optB88-vdW predicts that ordered Hg0.5Cd0.5Te in R3m (keeping the PbCdTe2 lattice) (remark: doubtful: the gap is so narrow that the bands may be inverted) has a hole conductivity effective mass (directional harmonic mean) of 0.128 m_0.
r²SCAN gives Cs3LuBr6 in Fm-3m (at 1 GPa) (remark: doubtful) a hole conductivity effective mass (directional harmonic mean) of 2.432 m_0.
GGA-PBE predicts that ordered Rb0.5Li0.5TaO3 in Amm2 ((001) plane strained biaxially by -3%) (remark: doubtful) has a hole conductivity effective mass (directional harmonic mean) of 1.647 m_0.
GGA-PBEsol predicts that CdZnSi2O6 in C2/c (remark: doubtful) has a hole conductivity effective mass (directional harmonic mean) of 2.552 m_0.
PBE+D3(BJ) predicts that tungsten(IV) sulfide in P6_3/mmc (uniaxial strain ∥ [1-100]: -0.75%) has a hole conductivity effective mass (directional harmonic mean) of 0.644 m_0, a total energy per atom referenced to zero strain of 0.768 meV atom⁻¹ and an axial stress under uniaxial loading (tensile positive) of -1.817 GPa. Experimentally, WS2 (single layer, P63/mmc) has a hole mass of 0.39 m_e (monolayer, film, 300 K, parabolic fit of ARPES bands).
GGA-PBE gives AsB4PSb2 in Pm a hole conductivity effective mass (directional harmonic mean) of 0.253 m_0.
rev-vdW-DF2 predicts that SnPbSSe in Pm (remark: doubtful: the k-points may have missed a band edge, or a crossing of bands) has a hole conductivity effective mass (directional harmonic mean) of 0.381 m_0.
PBE+D3(BJ) predicts that PtS4Zr in P2/c (pressure: 1 GPa) (remark: doubtful) has a hole conductivity effective mass (directional harmonic mean) of 0.730 m_0.